DFT results

1. monoclinic Tl₃CrBr₃Cl₂ (C2/c): r2SCAN+U+rVV10 largest atom-resolved magnetic moment 3.56 μ_B, saturation magnetization 0.00 T, energy by which FM order is favored over the best competing order -9 meV per magnetic atom
2. tetragonal La₄LuIrPb₂ (I4/mcm): r2SCAN meta-GGA largest atom-resolved magnetic moment 0.22 μ_B, saturation magnetization 0.01 T, magnitude of the spin polarization at the Fermi level 58 %, energy by which FM order is favored over the best competing order 29 meV per magnetic atom
3. monoclinic Lu₅Mn₂O₁₂ (C2/m): DFT (PBE) largest atom-resolved magnetic moment 2.12 μ_B, saturation magnetization 0.00 T, magnitude of the spin polarization at the Fermi level 0.0 %, energy by which FM order is favored over the best competing order -3 meV per magnetic atom
4. tetragonal Mn₂CrO₆ (P4₂/mnm): r2SCAN meta-GGA (remark: the magnetic order is undecided) largest atom-resolved magnetic moment 2.40 μ_B, saturation magnetization 0.00 T, energy by which FM order is favored over the best competing order -35 meV per magnetic atom
5. spinel Fe₂GeO₄: r2SCAN+rVV10 largest atom-resolved magnetic moment 3.46 μ_B, saturation magnetization 1.28 T, magnitude of the spin polarization at the Fermi level 99 %, energy by which FM order is favored over the best competing order 21 meV per magnetic atom [lab value: ordered moment 4.05 μB (for Fe, the largest amplitude of a modulated moment, at 1.8 K, by neutron diffraction, on a powder)]
6. monoclinic K₃TaMn₂P₄ (Cm): r2SCAN+rVV10 largest atom-resolved magnetic moment 3.99 μ_B, saturation magnetization 0.00 T, energy by which FM order is favored over the best competing order -117 meV per magnetic atom
7. rhombohedral CsRuBr₆ (R3̄m): r2SCAN+rVV10 largest atom-resolved magnetic moment 1.83 μ_B, saturation magnetization 0.00 T, energy by which FM order is favored over the best competing order -15 meV per magnetic atom
8. CsRuO3 (P63/mmc): r2SCAN meta-GGA largest atom-resolved magnetic moment 1.64 μ_B, saturation magnetization 0.37 T
9. monoclinic KMnSi₂O₆ (C2/c): r2SCAN+U largest atom-resolved magnetic moment 3.39 μ_B, saturation magnetization 0.41 T, energy by which FM order is favored over the best competing order 2 meV per magnetic atom
10. Na3Fe2SbO6 (C2/m): r2SCAN+U largest atom-resolved magnetic moment 3.49 μ_B, saturation magnetization 0.00 T, energy by which FM order is favored over the best competing order -2 meV per magnetic atom
11. Fe4CrO8 (C2/m): r2SCAN+U largest atom-resolved magnetic moment 3.92 μ_B, saturation magnetization 0.16 T, energy by which FM order is favored over the best competing order -212 meV per magnetic atom
12. orthorhombic KCoIO₆ (Ama2): r2SCAN+U (remark: the magnetic order is undecided) largest atom-resolved magnetic moment 0.93 μ_B, saturation magnetization 0.09 T, energy by which FM order is favored over the best competing order 0.0 meV per magnetic atom